Computed values

DFT (r2SCAN) gives Cd3HgS2Te2 (11-20) [#156] (10.9 Å slab) a surface energy of 0.18 J/m2. MACE-MPA-0 (machine-learned potential) gives K2CuIrH6 [#164] a lowest optical phonon at the zone centre (negative if imaginary) of -66.68 cm⁻¹. DFT (PBEsol) gives CsNa5Bi2 (11-20) [#156] (8.2 Å slab) a surface energy of 0.32 J/m2. MACE-MPA-0 (machine-learned potential) gives Ti2Mo3Si3 [Ibam] a volume of 14.6 Å³/atom. MS1 gives Ce3SnS8 [#221] a volume of 23.4 Å³/atom. CAM-B3LYP gives germanium-site copper in cristobalite-type germania [#92] (on 1 of 8 sublattice sites) (remark: doubtful) a theoretical widest gap near the Fermi level of 5.355 eV. In the lab, undoped GeO2 (rutile, P42/mnm) shows a band gap of 4.68 eV (10 K, optical absorption). r2SCAN+D3(BJ) gives VPt2S4Te2 [#2] a lattice constant a of 3.550 Å, a lattice constant b of 5.839 Å and a lattice constant c of 9.567 Å. PET-OMAD-S (machine-learned potential) predicts that Ca2PN3 (001) [#64] (16.8 Å slab) has a surface energy of 1.19 J/m2. DFT (PBEsol) gives a neutral vacant copper site in CuI3 [#2] (simulation box of 32 atoms) a density of states within about 0.4 eV of the Fermi level of 0.592 states/eV per atom. hybrid DFT (HSE06) predicts that the (001) surface of MnSi2 [I4/mmm] (7.3 Å film) (remark: doubtful) has a work function of 4.50 eV. DFT (PBEsol) predicts that tin-site erbium in Si2GeSn [#115] (on 1 of 8 sublattice sites) (remark: doubtful) has a net spin moment of the cell of 2.889 μB and a largest spin moment on one atom of 2.599 μB. r2SCAN+D3(BJ)-ATM gives bismuth-site zirconium (site 4 of 5) in Bi5SbTe9 [#156] (on 1 of 15 sublattice sites) a substitution energy of -1.35 eV. hybrid DFT (HSE06) gives ruthenium-site gold (next to 3 Pt and 9 Ru) in Ru5Pt [#189] (on 1 of 30 sublattice sites) a substitution energy of 1.81 eV. DFT (PBEsol) gives nitrogen-site selenium in AgCNS [#58] (dopant: Se, 25%) a theoretical gap between filled and empty levels of 0.000 eV. r2SCAN-L gives a neutral titanium antisite on the niobium site in Ti2NbAl3 [#65] (simulation box of 36 atoms) a density of states within about 0.4 eV of the Fermi level of 0.708 states/eV per atom. r2SCAN+D3(BJ)-ATM gives a neutral vacant zinc site in Rh3Zn [#139] (supercell size: 32 atoms, chemical potential limit: Zn-rich) a formation energy of 2.60 eV. DFT (PBEsol) predicts that molybdenum-site antimony in Na2CrMoO4 [#10] (on 1 of 4 sublattice sites) (remark: doubtful: two programs disagree under PBEsol) has a density of states within about 0.4 eV of the Fermi level of 0.118 states/eV per atom, a spin polarisation near the Fermi level of 31.75 % and a net spin moment of the cell of 15 μB. DFT (PBEsol) gives Y4AlCl5 (010) [#12] (7.5 Å slab) a density of states within about 0.2 eV of the Fermi level of 0.577 states/eV per atom. DFT (PBEsol) gives VPtGa [#107] an elastic constant C13 of 169.4 GPa, an elastic constant C33 of 252.2 GPa, an elastic constant C44 of 98.52 GPa, a Poisson's ratio (Hill average) of 0.320, a longitudinal speed of sound in a polycrystal of 5.007 km/s and a transverse speed of sound in a polycrystal of 2.575 km/s. hybrid DFT (HSE06) predicts that a neutral silicon antisite on the magnesium site (next to 2 Mg, 8 Rh and 4 Si) in Mg2Rh3Si [#65] (36-atom cell, chemical potentials of the pure elements) (remark: doubtful: it includes the strain energy of another functional's geometry) has a formation energy of -0.89 eV. DFT (PBEsol) gives Au2SnSb2 (10-11) [#166] (10.6 Å slab) a work function of 4.70 eV. DFT (PBEsol) predicts that Ge substituting for Al (site 2 of 3) in InAl3P3As [P1] (1 in 12) has a substitution energy of 1.82 eV. HSEsol predicts that indium tantalate (InTaO4) [#12] has a theoretical smallest direct gap of 5.652 eV. hybrid DFT (HSE06) gives Nb2CN (11-20) [#156] (7.7 Å slab) (remark: doubtful: it includes the strain energy of another functional's geometry) a surface energy of 2.74 J/m2.